Computed values

When ordered Ti₀.₅Zr₀.₅N in P6̄m2 (at the lattice parameters of HfZrN₂) is calculated with WC, the theoretical VBM–CBM gap is 0.00 eV.
When wurtzite copper monoiodide is calculated with PET-OMAD-S (machine-learned potential), the elastic stiffness constant C44 is 13.25 GPa, the Poisson's ratio (Voigt–Reuss–Hill average) is 0.354, the aggregate compressional wave velocity VP is 3.405 km/s, the transverse acoustic velocity vT in polycrystalline form is 1.617 km/s and the elastic-constant Debye temperature TD is 181.8 K. When CuI (F-43m) is measured, the Debye temperature is 168 K (polycrystal, calorimetric, adiabatic calorimetry from 5 K). When CuI (zincblende, F-43m) is measured, the longitudinal speed of sound is 2.797 km/s (single crystal, 300 K, Hill average of single-crystal constants, ultrasonic pulse).
When aluminium antimonide (at p = 6 GPa) is calculated with GGA-PBEsol, the lattice parameter a is 5.984 Å, the density ρ is 4.611 g/cm^3, the mean nearest-neighbor separation is 2.591 Å, the shortest Sb–neighbor distance in the first coordination shell is 2.591 Å, the longest Sb–neighbour distance in the first coordination sphere is 2.591 Å and the change in cell volume is -8.713 %. In experiments on AlSb (F-43m) at ambient pressure, a = 6.136 Å (298 K). In experiments on AlSb (zincblende, F-43m) at ambient pressure, the density is 4.22 g/cm³.
When Hf₂Au in I4/mmm is calculated with GGA-PBEsol, the volume is 19.8 Å³/atom. As measured, it has a volume of 20.19 Å³/atom (diffraction).
When vacancy-ordered double perovskite cesium hexachlorotellurate(IV) is calculated with r²SCAN+rVV10, the electron band mass is 0.59 m0.
We ran GW (G0W0@LDA) on oldhamite (calcium monosulfide) (under biaxial strain of +1.6% in the (111) plane, other dimensions fixed) and found that its theoretical lowest direct bandgap is 5.026 eV. In experiments on unstrained CaS (NaCl type, Fm-3m), the smallest direct gap is 5.34 eV (single crystal, 2 K, direct gap at X point).
We ran GGA-PBEsol on Na in Im-3m (-1% biaxial strain in the (110) plane) (remark: doubtful) and found that its mean nearest-neighbor separation is 3.577 Å, its shortest Na–neighbor distance in the first coordination shell is 3.577 Å and its longest Na–neighbour distance in the first coordination sphere is 3.628 Å.
We ran GGA-PBEsol on cubic K3Sb in Fm-3m and found that its Poisson's ratio (Voigt–Reuss–Hill average) is 0.280.